Simulation summary

HSE06@PBE gives Al1 Ga3 O6 [R3, #146] (+3% biaxial strain in the (0001) plane) a computed electronic band gap of 4.01 eV. Measurements on Al0.5Ga1.5O3 (alloy, monoclinic beta, C2/m) find a band gap of 5.15 eV (film, XPS energy loss onset). DFT-HSE06 gives Cd1 Pb1 Te2 [P3m1, #156] (at 1 GPa) a computed electronic band gap of 0.90 eV. rev-vdW-DF2 predicts that Co1 H3 Zr1 [Cmcm, #63] (spins ferromagnetic) has a volume of 7.8 Å3/atom. DFT (LDA) gives Li3Cd [Fm-3m] a lowest ω$_{opt}$(Γ) (< 0 if imaginary) of 207.0 cm^-1. revPBE+D3(BJ) gives 1T-SnSe2 [P-3m1] (+3% uniaxial strain along [1-100]) a strain energy of 6.099 meV/atom and a uniaxial stress σ (positive in tension) of 2.598 GPa. PET-OMat-S (machine-learned potential) gives Mg1 Se3 Te3 Zn5 [P3m1, #156] a volume of 27.2 Å3/atom. HSE03 predicts that Mo1 S1 Se1 [P$\bar{6}$m2, #187] has a computed electronic band gap of 0.77 eV. Experimentally, Mo1 S1 Se1 (P3m1) has a band gap of 1.96 eV (film, 1 layer, 13 K, scanning tunnelling spectroscopy). PBE+U predicts that O6 Sr2 Te1 V1 [R$\bar{3}$m, #166] has a volume of 14.1 Å3/atom. Stillinger-Weber (force field) gives HgCdSSe [Pmm2] a volume of 26.4 Å3/atom. PBE+D3(BJ) gives Au1 Bi3 Ga2 [P6/mmm, #191] a N(E) within ~0.2 eV of E$_F$ of 0.480 states/eV per atom. DFT-r2SCAN gives Hf2 N5 Ti2 Zr1 [Imm2, #44] (+1.6% biaxial strain in the (100) plane) a length of lattice vector a of 3.108 Å, a lattice parameter b of 4.511 Å, a c of 15.93 Å, a theoretical density of 9.129 g cm⁻³, an average nearest-neighbour interatomic distance of 2.206 Å and a shortest Ti–neighbor distance in the first coordination shell of 2.187 Å. DFT-r2SCAN predicts that Al4 Cu1 Ru1 [P4/mmm, #123] (-1% biaxial strain in the (001) plane) has a length of lattice vector a of 4.231 Å, a c of 5.429 Å, a theoretical density of 4.657 g cm⁻³, an average nearest-neighbour interatomic distance of 2.506 Å, a shortest Al–neighbor distance in the first coordination shell of 2.503 Å and a maximum first-shell Al–neighbour separation r$_{max}$ of 2.992 Å. Tersoff (force field) predicts that Ge3 Si2 [R3m, #160] (+3% biaxial strain in the (100) plane) has a strain energy of 22.15 meV/atom and a mean in-plane stress (negative in compression) of 5.204 GPa. rev-vdW-DF2 gives AlGa2N3 [Cmcm] a computed min. direct gap of 1.800 eV. In experiments on AlGa2N3 (alloy, P63mc), the band gap is 4.09 eV (film, photoluminescence peak). PET-OMAD-S (machine-learned potential) gives GeSb2Se2Te2 [I-4m2] a formation energy per atom of -0.07 eV per atom. vdW-DF-C09 predicts that Br2 Mn1 [C2/m, #12] has a largest local spin magnetic moment μ$_{spin}$ of 4.422 μ_B. As measured, Br2 Mn1 (CdI2 type, P-3m1) has an ordered moment of 5 μB (for Mn).